Computed values

Ba2CuWO6 (space group I4/m) / GGA-PBE / mass per unit volume: 7.378 g/cm^3 / average nearest-neighbour interatomic distance: 2.121 Å / length of lattice vector a: 5.584 Å / c lattice constant: 8.923 Å / avg. distance from Ba to its 8 NNs: 2.866 Å; vs experiment: a = 5.567, c = 8.629 Å (powder XRD)
PdNiSi2 (space group Pmn21), Ag substituting for Pd, 1 in 8 / r2SCAN meta-GGA / substitutional energy: 2.32 eV
CuGaW2O8 (space group P2), neutral Cu-on-W antisite (6-fold site), 24-atom cell, from the pure elements / GGA-PBEsol (remark: doubtful) / E_form: 7.98 eV
La3Ag3AuSn4 (space group Cm) / GGA-PBEsol / electronic density of states near the Fermi level (within about 0.4 eV): 0.303 states/eV per atom / energy of mixing ΔE_mix (reference states: La3Ag4Sn4 and La3Au4Sn4, both in space group C2/m): -5.497 meV per atom
cadmium(II) chloride (space group R-3m) / PET-OMAD-S+D3(BJ) (machine-learned potential) / ΔE_f: -1.17 eV atom⁻¹; vs experiment: formation enthalpy -391.5 kJ/mol (298 K)
TiNbO4 (space group I-4m2) / MS2 / net spin moment: 0.13 Bohr magnetons per atom
Zr3Si2, (100) film, about 11 Å thick, with C for the outermost Si / GGA-PBE / vacuum work function: 3.31 eV
Heusler TaRu2Al (110) (space group Fm-3m), 4.3 Å film / GGA-PBEsol / electronic density of states near the Fermi level (within about 0.2 eV): 0.783 states/eV per atom
Hf3Zr3Al2N2 (space group Amm2), neutral Hf-on-Zr antisite (14-fold site), 30-atom cell / GGA-PBEsol / electronic density of states near the Fermi level (within about 0.4 eV): 0.533 states/eV per atom
rutile TiO2 (space group P42/mnm), In substituting for Ti, 12.5% In / GGA-PBEsol / length of lattice vector a: 4.637 Å / c lattice constant: 2.987 Å / mean dopant–neighbour distance over the 6 closest atoms: 2.127 Å / relative change in volume per atom: 3.421 %
MnBi2Te4, neutral Te vacancy defect (next to 3 Mn) in a sheet, 28-atom cell / GGA-PBEsol (remark: doubtful: the moment doesn't fit the electron count, so bands are partly filled on this k-mesh) / net magnetic moment of the simulation cell (spin only): 19.56 μB / maximum local spin moment: 4.021 μB
NaNbO2 (11-20) (space group P6_3/mmc), 4.5 Å film / revPBE / electron affinity: 1.97 eV
ordered Sn0.5Ge0.25Si0.25 (space group P-4m2) / GFN1-xTB (tight binding) / polycrystalline shear modulus in the Voigt-Reuss-Hill approximation: 17.71 GPa / aggregate Young's modulus Y (VRH): 48.76 GPa / single-crystal elastic constant C11: 90.29 GPa / single-crystal elastic constant C12: 54.13 GPa / single-crystal elastic constant C13: 55.45 GPa / single-crystal elastic constant C33: 83.35 GPa
PtNiGe (space group Pmmn) / r2SCAN meta-GGA / electronic density of states near the Fermi level (within about 0.4 eV): 0.443 states/eV per atom
Ta3Ge4Si2 (001) (space group C2), 6.7 Å film / GGA-PBEsol / calculated band gap: 0.00 eV
rutile stannic oxide (100), 9.7 Å film / MACE-MPA-0 (machine-learned potential) / E_surf: 1.15 J/m2
In4N3Cl3 (010) (space group Cm), 7.6 Å film / r2SCAN+rVV10 (remark: doubtful: it includes the strain energy of another functional's geometry) / E_surf: 0.51 J/m2
Ag2TaNbO6 (11-20) (space group R-3), 5.5 Å film / GGA-PBEsol / E_surf: 0.66 J/m2
ScInAlN3 (010) (space group Imm2), 4.5 Å film / WC / electron affinity: 3.09 eV
ordered Sc0.5Ga0.5N (space group Imma), neutral N vacancy defect (next to 3 Ga and 3 Sc), 32-atom cell / r2SCAN meta-GGA / average outward displacement of the defect's nearest neighbors: -0.005 Å / max. displacement of host atoms: 0.296 Å
YZnAsO (space group P4/nmm) / MACE-MPA-0 (machine-learned potential) / cell volume per atom: 17.4 Å³/atom
MgPdPt2N3F3 (space group Pm) / GGA-PBE (remark: doubtful: the cell and its end members may not have kept one structure) / energy of mixing ΔE_mix (reference states: MgPt3N3F3 and MgPd3N3F3, both in space group Pm): -55.60 meV per atom
In2AlPSb2 (010) (space group Imm2), 8.8 Å film / HSE06 hybrid DFT / electron affinity: 3.85 eV
MgAg3, (111) film, about 9 Å thick, with Cd for the outermost Ag / RPBE / vacuum work function: 3.75 eV
ordered GaP0.8As0.2 (11-20) (space group R3m), 5.8 Å film / GGA-PBEsol / E_surf: 0.88 J/m2
SnSi5 (100) (space group I-4m2), 5.9 Å film, hydrogen-capped / GGA-PBEsol / electron affinity: 3.57 eV
alpha-quartz GeO2 (space group P3221), (0001) surface, 5.7 Å film / HSE06@PBE / E_vac − E_VBM: 9.49 eV
strontium subnitride (11-20) (space group R-3m), 7.6 Å film / GGA-PBEsol (remark: doubtful: the gap is so narrow that the bands may be crossed or inverted) / calculated band gap: 0.13 eV
tetragonal perovskite strontium hafnate (100), 5.7 Å film / HSE06@PBE / electron affinity: 1.42 eV
B2 rhodium aluminide (space group Pm-3m) / PET-MAD-S 1.6 (machine-learned potential) / ΔE_f: -1.17 eV atom⁻¹; vs experiment: formation enthalpy -212.7 kJ/mol (powder, direct synthesis calorimetry)
ordered Mo0.75W0.25S2, sheet / HSE06 hybrid DFT / calculated band gap: 2.31 eV
PbZnSSe (10-10) (space group P6_3mc), 10.2 Å film / GGA-PBE / calculated E_g^dir: 1.425 eV